With HSE06+D3, we obtain for a free-standing 2D crystal of GeAsSe [C2/m, #12] (5 layers thick) a calculated electronic band gap of 1.19 eV.

With HSE06, we obtain for the (10-10) surface of Ti2Al [P-62m] (13.0 Å film) a calculated electronic band gap of 0.00 eV.

With HISS, we obtain for the (110) Ta₅Ru₃ surface [P4/mmm, #123] (6.7 Å thick) a calculated electronic band gap of 0.00 eV.

With PBEsol, we obtain for the (101) surface of Nb5Se4 [I4/m] (9.7 Å film) a calculated electronic band gap of 0.00 eV. As measured, bulk Nb5Se4 (I4/m) has a band gap of 0 eV (a metal, no gap).

With HSE06, we obtain for the (11-20) surface of WB2 [R-3m] (11.7 Å film) a calculated electronic band gap of 0.00 eV. Measurements on bulk WB2 (P63/mmc) find a band gap of 0 eV (metallic, no gap).

Calculations on a (110)-oriented film of Y₂ZnIn (thickness ≈ 10 Å, Sn substituted for the outermost In) with HSE06 yield a calculated electronic band gap of 0.00 eV.

Calculations on the (0001) AgCu₈ surface [R3̄, #148] (12.5 Å thick) with SOGGA yield a calculated electronic band gap of 0.00 eV.

With SOGGA, we obtain for the (101̄1) NiSnO₃ surface [R3̄, #148] (8.6 Å thick) a calculated electronic band gap of 0.43 eV.

Calculations on the (101̄0) Ti₃Cu₄Ge₂ surface [P6̄2m, #189] (5.3 Å thick) with r2SCAN yield a calculated electronic band gap of 0.00 eV.

Calculations on the (110) CsAuC₂ surface [P4/mmm, #123] (6.7 Å thick) with HSE06 yield a calculated electronic band gap of 3.02 eV.

With r2SCAN+D4, we obtain for the (010) surface of Ca3Cu2O5 [Immm] (5.7 Å film) a calculated electronic band gap of 0.24 eV.

With PBEsol, we obtain for In₄AlP₃Sb₂ [Imm2, #44] (remark: doubtful: it relaxed to a cell whose proportions differ from the given one's by over 8%) a calculated electronic band gap of 0.03 eV.

Calculations on a free-standing 2D crystal of TlHCl₂ [P2₁/m, #11] (layer number N = 1) with HSE06 yield a calculated electronic band gap of 4.25 eV.

With rVV10, we obtain for VTe₅ [Cmcm, #63] a calculated electronic band gap of 0.00 eV.

Calculations on the (112̄0) Sc₂N surface [R3̄m, #166] (6.4 Å thick) with HSE06 yield a calculated electronic band gap of 0.00 eV.

Calculations on Pt₄Ni [I4/m, #87] with LDA yield a calculated electronic band gap of 0.00 eV.

Calculations on a (010)-oriented film of Nb₃Ru (roughly 9 Å in thickness, corresponding to a {110} face of the cubic parent) with r2SCAN yield a calculated electronic band gap of 0.00 eV.

With sX-LDA, we obtain for PbZrF₆ [Cmme, #67] a calculated electronic band gap of 6.42 eV.

Calculations on a sheet of SnGeSSe3 [Cm] (2 layers) with HSE06+D3(BJ) yield a calculated electronic band gap of 0.86 eV.

Calculations on the (110) HfRhCuZn surface [F4̄3m, #216] (6.6 Å thick) with HSE06 yield a calculated electronic band gap of 0.00 eV.

Calculations on Ag2AlF5 [I4mm] with r2SCAN+rVV10 (remark: doubtful: this method may have relaxed the cell to another structure than the given one) yield a calculated electronic band gap of 2.02 eV.

Calculations on the (101) NbIr₄Al₅ surface [P4/mmm, #123] (8.7 Å thick) with HSE06 yield a calculated electronic band gap of 0.00 eV.

With mBEEF, we obtain for the (112̄0) BaSn₂Te₃ surface [P3̄m1, #164] (9.2 Å thick) a calculated electronic band gap of 1.33 eV.

With HSE06, we obtain for Ag₂ZnBr₄ [P4̄2m, #111] a calculated electronic band gap of 3.35 eV.

With HSE06, we obtain for a (001)-oriented film of Pd₄Au₅ (approximately 12 Å thick, {100} in cubic notation, with silver replacing the outermost gold) a calculated electronic band gap of 0.00 eV.

Calculations on Ti₄Fe₂Ir₄Pd₂ZnGa₃ [Fmm2, #42] with PBEsol yield a calculated electronic band gap of 0.00 eV.

With HSE06, we obtain for a (110) film of TiNb (about 14 Å thick, with Zn for the outermost Nb) a calculated electronic band gap of 0.00 eV.

With HISS, we obtain for rocksalt HgPo a calculated electronic band gap of 0.00 eV.

With LAK, we obtain for the (110) KBaSb surface [F4̄3m, #216] (8.6 Å thick) a calculated electronic band gap of 0.77 eV.

With r2SCAN, we obtain for a sheet of TaS5 [P21/m] (1 layer) a calculated electronic band gap of 0.00 eV.

Calculations on the (11-20) surface of BaBi2O6 [P-31m] (11.2 Å film) with HSE06 yield a calculated electronic band gap of 2.75 eV. When bulk BaBi2O6 (PbSb2O6 type, P-31m) is measured, the band gap is 1.93 eV.

With LDA, we obtain for the (110) Ta₂WMn surface [Fm3̄m, #225] (6.6 Å thick) a calculated electronic band gap of 0.00 eV.